| crystal | symmetry | case | functional | remark | result | lab value |
|---|---|---|---|---|---|---|
| KHClI | #6 | 4 GPa | r²SCAN | - | volume 25.1 Å³/atom | - |
| Hg3Cd3Se5Te | #156 | (10-10) in-plane biaxial strain of -1.5% | Stillinger-Weber (force field) | without LO-TO splitting | top zone-centre optical mode 255 1/cm | - |
| CrNiSe2 | P-31m | - | PET-OMat-S (machine-learned potential) | not the ground state | arithmetic mean of the Voigt and Reuss shear moduli 27.77 GPa; E_VRH 75.10 GPa; C11 132.9 GPa; C12 83.50 GPa; C13 57.97 GPa; C33 110.0 GPa | - |
| Al2BeSiP4 | #121 | - | AFQMC | - | cohesive energy 4.267 eV atom⁻¹ | - |
| SrSiO3 | Pm-3m | -2.4% uniaxial strain along [110] | LDA | - | volume 9.5 Å³/atom | unstrained SrSiO3 (C2/c): volume = 14.92 Å³/atom (293 K, diffraction) |
| hexagonal Y2O3 | #164 | (0001) in-plane biaxial strain of +0.8% | r²SCAN | - | cell length a 3.685 angstrom; cell parameter along the c axis 5.795 angstrom; crystallographic density D_x 5.503 g/cc; mean nearest-neighbor separation 2.282 angstrom; distance from yttrium to the closest atom in its first coordination shell 2.209 angstrom; largest Y–ligand distance in the first coordination shell 2.572 angstrom | unstrained Y2O3 (cubic, Ia-3): density = 5.03 g/cm³ (theoretical density) |
| ordered PbSnS0.5Se1.5 | #25 | -1.5% uniaxial deformation along [010] | PBEsol | - | softest optical mode frequency at q = 0 (negative if unstable) -78.06 1/cm | - |
| RuCoNiAl3 | P3m1 | - | PBEsol | - | intrinsic resistivity at 300 K 8.7 μΩ·cm | - |
| lanthanum lithium sulfide La5LiS8 | #82 | - | TASK | - | calculated lowest direct band-gap energy E_dir 2.927 eV | - |
| WRuAl2 intermetallic | #139 | - | MACE-MPA-0 (machine-learned potential) | - | volume 14.6 Å³/atom | - |
| LuHBr2 | P63/mmc | - | LDA | - | harmonic average of the effective mass of holes over crystal directions 1.176 m0 | - |
| europium nickel silicide EuNi2Si2 | #139 | - | r²SCAN | - | volume 15.6 Å³/atom | - |
| HfZrTi4 intermetallic | #71 | - | r2SCAN+SOC | - | near-Fermi-level density of states (DOS, window half-width ≈ 0.4 eV) 0.967 states/eV per atom | - |
| Ca2Sn3Al intermetallic | #8 | - | BEEF-vdW | - | volume 27.9 Å³/atom | - |
| ordered Ga0.4Al0.6P0.8As0.2 | #44 | (010) in-plane biaxial strain of +1.2% | r²SCAN | without LO-TO splitting | top zone-centre optical mode 461 1/cm | - |
| Na2S | P42/mnm | - | r²SCAN | - | E_f -1.18 eV atom⁻¹ | Na2S (Fm-3m): formation enthalpy = -364.8 kJ/mol, or -1.26 eV/atom (298 K) |